{"formula": "Mo₃Fe", "sg": "Pm-3n, no. 223", "xc": "r²SCAN", "formation energy from the elements [eV atom⁻¹]": 0.09}
{"formula": "IrMoO₅", "sg": "I4/mmm, no. 139", "xc": "r2SCAN+rVV10", "formation energy from the elements [eV atom⁻¹]": -1.35}
{"formula": "WCuSi2", "sg": "I4/mmm", "xc": "r²SCAN", "formation energy from the elements [eV atom⁻¹]": 0.15}
{"formula": "In₂HfO₅", "sg": "P2₁/c, no. 14", "xc": "r²SCAN", "formation energy from the elements [eV atom⁻¹]": -2.52}
{"formula": "LiHg6Os7O24", "sg": "P-1", "xc": "r2SCAN+rVV10", "formation energy from the elements [eV atom⁻¹]": -0.84}
{"formula": "KNaNb₂O₄", "sg": "P-3m1, no. 164", "xc": "r2SCAN+rVV10", "formation energy from the elements [eV atom⁻¹]": -2.47}
{"formula": "CaRuSb₂Te₆", "sg": "Pm, no. 6", "xc": "r²SCAN", "formation energy from the elements [eV atom⁻¹]": -0.50}
{"formula": "SrLaCrTcO₆", "sg": "P2₁, no. 4", "xc": "HSE", "formation energy from the elements [eV atom⁻¹]": -2.65}
{"formula": "SrZrO₃ (strontium zirconium trioxide)", "sg": "P2₁/c, no. 14", "xc": "r²SCAN", "formation energy from the elements [eV atom⁻¹]": -3.47, "measured": "SrZrO3 (Pnma): formation enthalpy = -1767.3 kJ/mol (298 K)"}
{"formula": "LiMgVO₄", "sg": "Cmcm, no. 63", "xc": "r²SCAN", "formation energy from the elements [eV atom⁻¹]": -2.73}
{"formula": "AlSn2Bi", "sg": "R3m", "xc": "r2SCAN+rVV10", "formation energy from the elements [eV atom⁻¹]": 0.04}
{"formula": "Zn₂OS", "sg": "Pna2₁, no. 33", "xc": "r2SCAN+rVV10", "formation energy from the elements [eV atom⁻¹]": -1.27}
{"formula": "RhOSe", "sg": "P21/c", "xc": "r2SCAN+rVV10", "formation energy from the elements [eV atom⁻¹]": -0.51}
{"formula": "C₂₁N", "sg": "P-1, no. 2", "xc": "r²SCAN", "formation energy from the elements [eV atom⁻¹]": 0.04}
{"formula": "SrLa₂Al₂SiO₉", "sg": "I4/mmm, no. 139", "xc": "HSE", "formation energy from the elements [eV atom⁻¹]": -3.27}
{"formula": "K₄FeTe₃", "sg": "Pnma, no. 62", "xc": "r²SCAN", "formation energy from the elements [eV atom⁻¹]": -0.97}
{"formula": "Ra2Ag3Au6", "sg": "R-3c", "case": "no spin", "xc": "r²SCAN", "formation energy from the elements [eV atom⁻¹]": -0.43}
{"formula": "Ga₂O₃ (gallium sesquioxide)", "sg": "Cmc2₁, no. 36", "xc": "r²SCAN", "formation energy from the elements [eV atom⁻¹]": -1.99, "measured": "Ga2O3 (C2/m): formation enthalpy = -1089 kJ/mol (298.15 K)"}
{"formula": "MoS₂ (moly disulfide)", "sg": "P-6m2, no. 187", "xc": "r2SCAN+D4", "formation energy from the elements [eV atom⁻¹]": -0.97, "measured": "MoS2 (P63/mmc): formation enthalpy = -275.31 kJ/mol (298 K)"}
{"formula": "BaSrHfFePN₂H", "sg": "Pmmn, no. 59", "xc": "r²SCAN", "formation energy from the elements [eV atom⁻¹]": -1.06}
{"formula": "Zr₆N₇", "sg": "Cmcm, no. 63", "xc": "r²SCAN", "formation energy from the elements [eV atom⁻¹]": -1.86}
{"formula": "VSn₂", "sg": "Fddd, no. 70", "xc": "r²SCAN", "formation energy from the elements [eV atom⁻¹]": -0.05}
{"formula": "CaMn₂O₄", "sg": "Pbcm, no. 57", "xc": "r2SCAN+U", "formation energy from the elements [eV atom⁻¹]": -2.47}
{"formula": "Ta2Mn2Fe2Si5", "sg": "Ibam", "xc": "r²SCAN", "formation energy from the elements [eV atom⁻¹]": -0.41}
{"formula": "TbFeC", "sg": "P4₂/mmc, no. 131", "xc": "r²SCAN", "formation energy from the elements [eV atom⁻¹]": -0.29}
{"formula": "ZrMn₃Rh₄Ga₂", "sg": "R-3m, no. 166", "xc": "r²SCAN", "formation energy from the elements [eV atom⁻¹]": -0.65}
{"formula": "Mo5O14Cl2", "sg": "P21", "xc": "r2SCAN+rVV10", "formation energy from the elements [eV atom⁻¹]": -1.98}
{"formula": "NiPd₅In₂", "sg": "Cmmm, no. 65", "xc": "r²SCAN", "formation energy from the elements [eV atom⁻¹]": -0.41}
{"formula": "Ga₂ZrO₃", "sg": "P2₁/c, no. 14", "xc": "r²SCAN", "formation energy from the elements [eV atom⁻¹]": -2.41}
{"formula": "rhombohedral dibismuth tritelluride", "xc": "r2SCAN+rVV10", "formation energy from the elements [eV atom⁻¹]": -0.27, "measured": "formation enthalpy = -79.21 kJ/mol (powder, 298 K, EMF of concentration cells)"}
{"formula": "Mg₂SiO₄ (dimagnesium silicate)", "sg": "P4/nmm, no. 129", "xc": "r²SCAN", "formation energy from the elements [eV atom⁻¹]": -2.80, "measured": "Mg2SiO4 (forsterite, Pnma): formation enthalpy = -2178.5 kJ/mol, or -3.2255 eV/atom (298 K)"}
{"formula": "Mg₃Ti₃O₈", "sg": "C2/c, no. 15", "xc": "r2SCAN+U", "formation energy from the elements [eV atom⁻¹]": -3.16}